First-principles data

TiGe2 in Cmcm, compare: mixture; PBEsol; PBEsol equilibrium volume 15.69 Å³/atom; PBEsol formation enthalpy ΔH$_f$ at 0 K -0.504 eV per atom [measured: TiGe2 (Fddd): volume 15.97 Å³/atom (diffraction)]
Li$_2$PbBi in Fm$\bar{3}$m, compare: mixture; PBEsol; PBEsol equilibrium volume 22.35 Å³/atom; PBEsol formation enthalpy ΔH$_f$ at 0 K -0.364 eV per atom
SrTl$_3$ in Pm$\bar{3}$m, compare: mixture; PBEsol; PBEsol equilibrium volume 29.01 Å³/atom; PBEsol formation enthalpy ΔH$_f$ at 0 K -0.295 eV per atom
NaZnP in P4/nmm, compare: structure; PBEsol; PBEsol equilibrium volume 18.33 Å³/atom; PBEsol formation enthalpy ΔH$_f$ at 0 K -0.412 eV per atom
Ni$_3$CdInS$_2$ in R$\bar{3}$m, compare: mixture; PBEsol; PBEsol equilibrium volume 15.63 Å³/atom; PBEsol formation enthalpy ΔH$_f$ at 0 K -0.436 eV per atom
RhSn$_2$ in I4/mcm, compare: structure; PBEsol; PBEsol equilibrium volume 19.36 Å³/atom; PBEsol formation enthalpy ΔH$_f$ at 0 K -0.441 eV per atom [measured: volume 19.37 Å³/atom (diffraction)]
Y$_3$PdC in Cmcm, compare: mixture; PBEsol; PBEsol equilibrium volume 21.09 Å³/atom; PBEsol formation enthalpy ΔH$_f$ at 0 K -0.495 eV per atom
LuMg2Ga2 in I4/mmm, compare: mixture; PBEsol; PBEsol equilibrium volume 20.25 Å³/atom; PBEsol formation enthalpy ΔH$_f$ at 0 K -0.307 eV per atom